Calculated properties

PBE0 run on rhombohedral LiAc2TaO6 [R-3, no. 148] finished: theoretical least direct gap = 6.70 eV, theoretical band gap with spin-orbit coupling = 6.61 eV, density = 9.25 g/cm³
r2SCAN+rVV10 run on cubic Na7TlCl8 [Fm-3m, no. 225] finished: bulk modulus = 28 GPa
HSE06 run on tetragonal InTe [I4/mcm] finished: theoretical least direct gap = 0.20 eV, theoretical band gap with spin-orbit coupling = 0.15 eV [measured: band gap = 0.22 eV (polycrystal, optical absorption)]
r2SCAN run on tetragonal ReIr4 [I4/m, no. 87] finished: volume = 14 Å³/atom